First-principles data

1. In2Al2PAs3 (Amm2), neutral Al-on-P antisite, 32-atom cell, from the pure elements: optB86b-vdW (remark: doubtful: it includes the strain energy of another functional's geometry) defect formation energy 2.80 eV
2. Mg2PbF6 (P-31m), (10-11) surface, 10.3 Å film: MS1 electron affinity (EA) 2.36 eV
3. Ta3Au2 (I4/mmm), neutral Au vacancy, 25-atom cell: hybrid DFT (HSE06) average DOS within approximately ±0.4 eV of the Fermi level 0.472 states/eV per atom
4. ordered Mg₀.₅Hg₀.₅Te(100) (Pmn2₁, No. 31), 11.5 Å thick: DFT (LDA) (remark: doubtful: it includes the strain energy of another functional's geometry) surface energy σ 0.34 J/m²
5. Ti₂NiO₅ (Cmcm, No. 63), neutral oxygen monovacancy (next to 2 Ni and 2 Ti), cell size N_atoms = 48: DFT (LDA) net spin magnetisation per cell 10 μ_B, largest local magnetic moment (spin contribution) 1.445 μ_B
6. ordered La₃In₀.₇₅Ga₀.₂₅ (P4/mmm, No. 123), hafnium-on-lanthanum substitution (site 3 of 5), sublattice concentration 1/24: SG4 average DOS within approximately ±0.4 eV of the Fermi level 1.208 states/eV per atom
7. Ir₂LaSrGe₄ (Amm2, No. 38): DFT-PBEsol cell volume per atom 20.6 Å³ per atom
8. calcium copper oxychloride (I4/mmm, No. 139): DFT (r2SCAN) cell parameter a 3.838 Å, unit-cell parameter c 15.30 Å, ρ_calc 3.632 g/cc, ⟨dNN⟩ 2.320 Å, separation of the closest pair of atoms 1.919 Å; vs observed: a = 3.867, c = 15.041 Å (tetragonal K2NiF4-type, 300 K, diffraction)